Computed values

1. MgAgP (Pnma), (001) in-plane biaxial strain of +1.5%: HSE (remark: doubtful: the step to a band edge, which was taken from another method's bands, may not hold here) calculated electronic band gap 0.00 eV
2. PtCu2 (P-3m1), +1.5% biaxial strain in the (0001) plane: EAM (force field) total energy per atom referenced to zero strain 4.593 meV atom⁻¹, ⟨σ∥⟩ (tension positive) 3.832 GPa
3. Au2ZnSnO4 (P-3m1): DFT-LDA cell volume per atom 13.4 Å^3/atom
4. Sr2NiGaO5 (Ima2): r²SCAN maximum atom-resolved spin moment 1.250 μB
5. CdZnCl4 (C2/m), (100) in-plane biaxial strain of +2.4%: PBE+D3(BJ) longest Cd–neighbour distance in the first coordination sphere 2.666 Å, out-of-plane strain ε⊥ for the (100) orientation -2.006 %
6. LiV2O4 (P2/m): vdW-DF cell volume per atom 10.8 Å^3/atom [experimental value: LiV2O4 (Fd-3m): volume 10.00 Å³/atom (295 K, diffraction)]
7. 6H-ZnS: GLLB-SC electron effective mass m* 0.20 mₑ [experimental value: ZnS (phase not stated): electron mass 0.28 m_e (300 K)]
8. Bi2AuCuS4 (Pm): PBE0 (remark: doubtful: the step to a band edge, which was taken from another method's bands, may not hold here) calculated electronic band gap 1.40 eV
9. Si5C4Ge (Cm): GGA-PBEsol shortest Si nearest-neighbour distance 1.886 Å, longest Si–neighbour distance in the first coordination sphere 1.960 Å
10. BiSbS3, 2D sheet: HSE electron affinity χ 5.03 eV
11. SrCaC2O6 (Pmc21): r²SCAN+D4 electron effective mass m* 1.02 mₑ
12. Fe2SnSi (P-6m2): CHGNet 0.3.0 (machine-learned potential) cell volume per atom 15.1 Å^3/atom
13. Ni2AgSn (Fm-3m): GGA-PBEsol elastic stiffness constant C44 83.50 GPa
14. WMoIrPt (Pmm2): SevenNet-0 (machine-learned potential) minimum optical phonon frequency ω_min at the Γ point (imaginary modes negative) 56.22 cm⁻¹
15. Sc3B5N8 (C2): PET-OMat-S (machine-learned potential) GH 55.66 GPa, Young's modulus (Voigt–Reuss–Hill average) 143.0 GPa, Hill-averaged Poisson ratio 0.284, polycrystalline longitudinal sound velocity 7.781 km/s, polycrystalline transverse sound velocity 4.270 km/s, Debye temperature (elastic) 652.8 K
16. Ga4N (Pm-3m), same cell size and shape as Fe4N: GGA-PBEsol calculated electronic band gap 0.00 eV
17. wurtzite ZnTe: CHGNet 0.3.0 (machine-learned potential) GH 3.43 GPa, Young's modulus (Voigt–Reuss–Hill average) 10.08 GPa, elastic stiffness constant C11 64.86 GPa, elastic stiffness constant C12 53.45 GPa, elastic stiffness constant C13 51.01 GPa, elastic stiffness constant C33 70.87 GPa [experimental value: ZnTe (F-43m): shear modulus 23.5 GPa, Young's modulus 61.3 GPa (bulk sample, nanoindentation)]
18. Mg3ZnSi2O8 (R-3m), +2.4% biaxial strain in the (0001) plane, other dimensions held: GGA-PBE mean NN distance 1.817 Å, shortest Si nearest-neighbour distance 1.691 Å, longest Si–neighbour distance in the first coordination sphere 1.698 Å
19. SiSn (Cm): GGA-PBEsol volumetric mass density 4.559 g cm⁻³, mean NN distance 2.480 Å, lattice constant a 14.04 Å, b-axis length 4.214 Å, lattice constant c 7.337 Å, interaxial angle β in the conventional cell 99.85 degrees
20. LiBiCl4 (C2/m): SevenNet-l3i5+D3(BJ) (machine-learned potential) cell volume per atom 25.5 Å^3/atom
21. Sn3SSe2 (P-3m1), under 1.5 GPa pressure: vdW-DF-C09 minimum optical phonon frequency ω_min at the Γ point (imaginary modes negative) 66.86 cm⁻¹
22. rock-salt ScBi: r²SCAN+SOC cell volume per atom 27.0 Å^3/atom
23. Bi2Co2Al2O9 (Pbam): PBE+U lattice constant a 7.709 Å, b-axis length 8.148 Å, lattice constant c 5.807 Å
24. Zn3S2Se (Cm): vdW-DF2 calculated Eg^dir 1.154 eV
25. La2I3Br3 (P-6), under biaxial strain of -3% in the (11-20) plane, other dimensions fixed: GGA-PBEsol electron effective mass m* 1.14 mₑ
26. InGaO3 (R32), (0001) in-plane biaxial strain of +2%: GGA-PBEsol lattice constant a 5.389 Å, lattice constant c 13.66 Å, volumetric mass density 6.741 g cm⁻³, mean NN distance 2.049 Å, shortest In nearest-neighbour distance 2.112 Å, longest In–neighbour distance in the first coordination sphere 2.298 Å
27. tetragonal perovskite KNbO3, under uniaxial strain of -1.5% in the [110] direction: r²SCAN+D3(BJ)-ATM (remark: without LO-TO splitting) highest-frequency Γ mode without LO–TO splitting 625 cm⁻¹ [experimental value: unstrained KNbO3 (orthorhombic perovskite, Amm2): highest zone-centre phonon 600 cm⁻¹ (ceramic, 300 K, Raman)]
28. GeSi5 (Imm2), +1.2% [100]/[001] shear strain: GGA-PBEsol calculated Eg^dir 0.919 eV
29. HfW2N3 (P-3m1): r²SCAN density of electronic states g(E) within roughly 0.2 eV on either side of the Fermi level 0.393 states/eV per atom
30. WMoTe4, 2D sheet: r²SCAN ionisation energy 4.95 eV
31. Au5HCl4 (I4/mmm): HSE03 calculated Eg^dir 0.670 eV
32. FeNiB (Amm2), under uniaxial strain of +1% in the [001] direction: GGA-PBE magnetic moment per atom 0.66 μB/atom